First-principles data

half-Heusler TiPtSn (F-43m), start: r²SCAN
functional: G₀W₀@r2SCAN
G0W0-corrected r2SCAN minimum direct band gap: 1.73 eV
smallest vertical gap minus band gap by single-shot GW on r2SCAN orbitals: 0.73 eV

monoclinic Ba<sub>2</sub>Pb<sub>3</sub>O<sub>8</sub> (C2/m)
functional: HSE06
theoretical minimum direct band gap: 2.70 eV
theoretical band gap in the presence of spin-orbit coupling: 2.47 eV

trigonal calcium magnesium nitride (P-3m1), gap: HSE06, wavelength: 405, thickness: 500
functional: r2SCAN with independent particles and HSE06's gap, at 405 nm
sub-direct-gap refractive index n(405 nm): 2.49
birefringence at 405 nm (if below the direct band gap): 0.133

trirutile-type magnesium bismuthate
functional: r2SCAN
B<sub>0</sub>: 142 GPa

tetragonal ZrNbTc (I4mm)
functional: phonons alone in r2SCAN, at 300 K
electronic mean free path ℓ at T = 300 K from r²SCAN, with any spin–orbit coupling correction included: 9.0 nm
phonon contribution to the electrical resistivity at 300 K: 11.58 micro-ohm cm

beta-vanadyl sulfate (Pnma)
functional: r2SCAN+rVV10
frequency of the lowest-lying optic mode at the zone centre: 53 1/cm

CaY3In4 (R-3m), (01-18) surface
functional: r2SCAN+rVV10
work function: 3.59 eV

Ba2MgMoO6 (Fm-3m)
functional: r2SCAN+U
theoretical energy gap: 2.55 eV
expt.: band gap = 2.7 eV (powder, diffuse reflectance)

orthorhombic Sc<sub>3</sub>CoSi<sub>2</sub> (Pnma)
functional: r2SCAN
B<sub>0</sub>: 87 GPa

tetragonal ordered Mg<sub>0.875</sub>Cd<sub>0.0625</sub>Zn<sub>0.0625</sub>O (P4/mmm)
functional: r2SCAN
theoretical energy gap: 3.64 eV

NaInSn2 (P212121)
functional: r2SCAN+rVV10
B<sub>0</sub>: 37 GPa

rhombohedral Na<sub>3</sub>MoO<sub>3</sub>F<sub>3</sub> (R3)
functional: r2SCAN
crystallographic density D<sub>x</sub>: 3.42 g/cm³
formation energy with respect to competing phases: -22 meV/atom
cohesion energy: 4.64 eV atom⁻¹

monoclinic Cs<sub>2</sub>GeTe<sub>3</sub> (C2/m)
functional: HSE06
theoretical minimum direct band gap: 1.53 eV

(113) tetragonal ZrW<sub>7</sub> surface (P4/mmm)
functional: r2SCAN+rVV10
work function: 4.41 eV

orthorhombic CdZn<sub>2</sub>Te<sub>3</sub> (Imm2)
functional: HSEsol
theoretical minimum direct band gap: 1.90 eV
theoretical band gap in the presence of spin-orbit coupling: 1.60 eV
crystallographic density D<sub>x</sub>: 5.81 g/cm³
formation energy with respect to competing phases: 5 meV/atom

laffittite (AgHgAsS<sub>3</sub>), (100)-oriented surface
functional: r2SCAN+rVV10
specific surface energy: 0.44 J m-2

monoclinic Zn<sub>4</sub>O(AsO<sub>4</sub>)<sub>2</sub> (P2<sub>1</sub>/c), start: r²SCAN
functional: GW (G₀W₀@r2SCAN)
theoretical energy gap: 4.65 eV

K2Ga4O7 (C2221)
functional: PBE0
V/N: 15.0 Å^3/atom

Mg2Pd (Fd-3m), (100) surface
functional: r2SCAN
specific surface energy: 1.14 J m-2

monoclinic ordered ZnSiAs<sub>0.5</sub>P<sub>1.5</sub> (C2)
functional: G₀W₀@r2SCAN (with r2SCAN's spin-orbit coupling added)
theoretical minimum direct band gap (G0W0+SOC): 2.01 eV
theoretical energy difference between the lowest direct and fundamental quasiparticle gaps (G₀W₀ including spin–orbit coupling): 0.00 eV

tetragonal CdIn<sub>2</sub>GeN<sub>4</sub> (I-42m)
functional: HSE06
theoretical energy gap: 1.19 eV

tetragonal YRhGa<sub>3</sub>Ge (I4mm)
functional: phonons alone in r2SCAN, at 300 K
electronic mean free path ℓ at T = 300 K from r²SCAN, with any spin–orbit coupling correction included: 6.7 nm
phonon contribution to the electrical resistivity at 300 K: 33.12 micro-ohm cm

CaAs2O6 (P63/mcm)
functional: r2SCAN
crystallographic density D<sub>x</sub>: 4.57 g/cm³
formation energy with respect to competing phases: 6 meV/atom
cohesion energy: 4.69 eV atom⁻¹

BaBi3O6 (R-3)
functional: r2SCAN+rVV10
photon-energy span of the hyperbolic band: 0.78 eV
CIELAB chroma C*<sub>ab</sub>: 2
CIELAB L*: 48
redness (a*): 1
colour coordinate b*: -2
integrated solar absorptance A<sub>sol</sub> of an optically flat surface: 79 %